First-principles data

crystal & symmetry & system & method & volume [Å³/atom] & experimental value \\
\hline
VPt4Ge3 & I4/mmm & - & LDA & 14.9 & - \\
Hf2Nb2WC5 & R3m & -0.8% biaxial strain in the (0001) plane & PBEsol & 11.2 & - \\
Cd6S2Se3Te & Pm & - & PET-MAD-S 1.6 (machine-learned potential) & 28.6 & - \\
ZrTi5Ga2O2 & Amm2 & - & r²SCAN+D3(BJ)-ATM & 13.9 & - \\
COTe & R3m & - & vdW-DF2 & 29.4 & - \\
CoCu & C2 & - & PBEsol & 10.9 & - \\
NbNi6Ge6 & P6/mmm & - & r2SCAN & 13.0 & - \\
BaPdGa6 & P4/mmm & -1% biaxial strain in the (001) plane & r2SCAN & 20.0 & - \\
Lu6AsS4 & Cmcm & - & PBEsol & 19.9 & - \\
hexagonal WSi2 & P6222 & +1.6% uniaxial strain along [1-100] & PBEsol & 13.5 & unstrained WSi2 (I4/mmm): volume = 13.48 Å³/atom (diffraction) \\
AuSnBi & R-3m & - & rev-vdW-DF2 & 28.4 & - \\
RuGe3O8 & Immm & - & PBEsol & 9.7 & - \\